Simulation summary

formula  space group  system  functional  remark  result  observed
Ca3Ga2Ge2  Immm, No. 71  (0 1 0) facet, 6.7 Å slab  DFT (PBEsol)  doubtful  density of states within about 0.2 eV of the Fermi level 0.513 states/eV per atom  -
Co4PdPt2Mn2  C2/m, No. 12  -  HISS  doubtful: it includes the strain energy of another functional's geometry  energy of mixing from Co4Pd3Mn2 and Co4Pt3Mn2 in the C2/m structure -7.927 meV/atom  -
Zr10Ga6N  P-31m  -  hybrid DFT (HSE06)  doubtful: it includes the strain energy of another functional's geometry  formation energy -0.79 eV per atom  -
WPd2Ag  P4/mmm, No. 123  neutral V_Pd, relative to the pure elements, supercell of 32 atoms  DFT (r2SCAN)  -  formation energy 2.15 eV  -
WCo2Ni  I-4m2  -  EAM (force field)  -  volume 12.1 Å³ per atom  -
VCoSi  Pnma  -  DFT (PBEsol)  -  volume 11.7 Å³ per atom  volume = 12.23 Å³/atom (293 K, diffraction)
CuAs7PS7Br  P21/c  Te substituting for Br, 1 in 4  r2SCAN+D3(BJ)  -  lattice constant a 9.682 Å; lattice constant b 13.38 Å; lattice constant c 13.59 Å; mean distance from the doped site to its nearest neighbour 2.566 Å; change in volume per atom -0.362 %  -
calcium orthogermanate  Fddd, No. 70  -  HSE12  -  computed widest gap near the Fermi level 5.937 eV; computed gap between filled and empty levels 5.937 eV  -
In2Al3P5  R3m  -  PET-OMAD-S (machine-learned potential)  without LO-TO splitting  highest zone-center phonon 447 cm⁻¹  -
CaPdAu  C2/m, No. 12  -  DFT (r2SCAN)  -  lattice constant a 9.553 Å; lattice constant b 5.527 Å; lattice constant c 5.548 Å  -
GaAl2N3  P31m, No. 157  neutral V_Al (site 2 of 2), supercell of 36 atoms  HLE17  -  net spin moment of the cell 3 μB; largest spin moment on one atom 0.540 μB  -
MgZn5O6  C2/m, No. 12  (1 0 0) facet, 6.4 Å slab  rigid-ion Morse (force field)  -  surface energy 1.02 J/m²  -
Cr5MnRh6  Cmmm, No. 65  Cu_Cr (site 3 of 3), 1 out of 15  DFT (PBEsol)  not the ground state; doubtful  lattice constant a 3.731 Å; lattice constant b 11.26 Å; lattice constant c 7.209 Å; mean distance from the doped site to its 12 nearest neighbours 2.644 Å; change in volume per atom -0.111 %  -
Sr2ZrAlO6  I4/mmm, No. 139  S_O, 1 out of 18  vdW-DF-cx  doubtful: it includes the strain energy of another functional's geometry  substitution energy 3.69 eV  -
La2Y3  R-3m, No. 166  (11-20) facet, 3.6 Å slab  PET-OMAD-S (machine-learned potential)  doubtful: the cells may differ in a second way, such as a distortion that only some of them made, so their differences needn't come from the stated change  surface energy 0.97 J/m²  -
GaBNP  -  neutral V_Ga in a sheet, supercell of 32 atoms  HISS  doubtful  computed widest gap near the Fermi level 0.874 eV; net spin moment of the cell 1 μB  -